Simulation summary

Calculations on Li2PdGa (F-43m) with GGA-PBEsol yield a bulk modulus K of 77 GPa.

Calculations on zvyagintsevite (Pd3Pb) with GGA-PBEsol yield a V/N of 16.4 A^3/atom. Measurements on it find a volume of 16.16 Å³/atom (diffraction).

With PET-OMat-S (machine-learned potential), we obtain for Rb (I4/mmm) (remark: doubtful) a V/N of 90.2 A^3/atom. When Rb (Im-3m) is measured, the volume is 88.70 Å³/atom (90 K, diffraction).

With GGA-PBE, we obtain for ScYGaN3 (P3m1) a Debye temperature from elastic constants of 572.4 K.

With GGA-PBEsol, we obtain for Rh2CuAl (Pmm2) a density of electronic states g(E) within roughly 0.2 eV on either side of the Fermi level of 0.557 states/eV per atom, an average band velocity magnitude at E_F of 4.487 10⁵ m/s, a G_Hill of 90.46 GPa, a Hill Young's modulus E_H of 237.9 GPa, a direction-averaged ω_p of 5.439 eV and a direction-averaged ρλ of 9.339 10⁻¹⁶ Ω m².

With GGA-PBEsol, we obtain for Au (Fm-3m) (+1.5% biaxial strain in the (110) plane) (remark: doubtful) a strain-induced change in total energy of 3.712 meV/atom.

Calculations on half-Heusler ScNiSb with GGA-PBEsol yield a G_Hill of 72.70 GPa, a Hill Young's modulus E_H of 180.1 GPa, an elastic stiffness c11 of 217.4 GPa, an elastic stiffness c12 of 63.81 GPa and an elastic stiffness c44 of 70.11 GPa.

Calculations on PbTiO3 (P4mm) (at 4 GPa) with MACE-MPA-0 (machine-learned potential) yield a V/N of 12.7 A^3/atom. In the lab, PbTiO3 (P4mm) at ambient pressure shows a volume of 12.67 Å³/atom (158 K, diffraction).

Calculations on body-centered cubic Nb (at 1.5 GPa) with PET-OMAD-S (machine-learned potential) yield a bulk modulus K of 152 GPa. When Nb (bcc, Im-3m) at ambient pressure is measured, the bulk modulus is 168 GPa.

Calculations on stishovite (SiO2) (+2% uniaxial strain along [110]) with HSE06@PBE yield a calculated E_g^dir of 7.337 eV. As measured, unstrained SiO2 (P42/mnm) has an optical gap of 8.75 eV (single crystal, 290 K, optical absorption threshold).

Calculations on ceria (CeO2) (Fm-3m) (-1.5% biaxial strain in the (001) plane) with MS2 (remark: doubtful) yield an electron band mass of 3.06 m_e.

With GGA-PBEsol, we obtain for SiC (P3m1) (+0.75% biaxial strain in the (0001) plane) a V/N of 10.9 A^3/atom. In the lab, unstrained SiC (R3m) shows a volume of 10.33 Å³/atom (diffraction).

With TASK, we obtain for double perovskite Ba2MgWO6 (remark: doubtful) a hole conductivity effective mass (directional harmonic mean) of 1.571 m_e.

Calculations on zinc blende AlAs (at 2 GPa) with GFN1-xTB (tight binding) yield a V/N of 21.1 A^3/atom. As measured, AlAs (F-43m) at ambient pressure has a volume of 22.67 Å³/atom (diffraction).

Calculations on InBN2 (P-4m2) (+0.5% biaxial strain in the (001) plane) with GGA-PBEsol yield an a of 2.931 Å, a c-axis length of 4.628 Å, a density ρ of 6.418 g/cc, a ⟨d_NN⟩ of 1.779 Å, a minimum distance from B to its nearest neighbors of 1.669 Å and a distance from B to its farthest first-shell neighbor of 1.669 Å.

Calculations on ScAu2 (I4/mmm) with GGA-PBEsol yield an electrical resistivity at 300 K of 9.6 uOhm cm.

Calculations on NaAu2 (P6/mmm) with GGA-PBEsol yield a V/N of 18.6 A^3/atom. In the lab, NaAu2 (Fd-3m) shows a volume of 20.16 Å³/atom (diffraction).

With PBE0, we obtain for LiI (Fm-3m) a calculated E_g^dir of 6.141 eV. When it is measured, the band gap is 6.0 eV.

Calculations on Ti2AlN (P63/mmc) (-2% biaxial strain in the (0001) plane) with GGA-PBEsol yield a V/N of 12.5 A^3/atom.

With DFT-LDA, we obtain for CsCl-type RuGa a V/N of 13.1 A^3/atom. Experiment gives it a volume of 13.64 Å³/atom (diffraction).

With GGA-PBE, we obtain for NiMo (Pm-3m) (remark: doubtful) an average band velocity magnitude at E_F of 3.167 10⁵ m/s.

Calculations on beta-SrCN2 (R-3m) (+1.6% biaxial strain in the (0001) plane, other dimensions held) with GGA-PBEsol yield a ⟨d_NN⟩ of 1.590 Å, a minimum distance from Sr to its nearest neighbors of 2.641 Å and a distance from Sr to its farthest first-shell neighbor of 2.641 Å.

Calculations on TiNi2Al (Fm-3m) with DFT-LDA yield a V/N of 12.0 A^3/atom.

With rSCAN, we obtain for LaAl2Ga2 (P-3m1) a density of electronic states g(E) within roughly 0.2 eV on either side of the Fermi level of 0.446 states/eV per atom.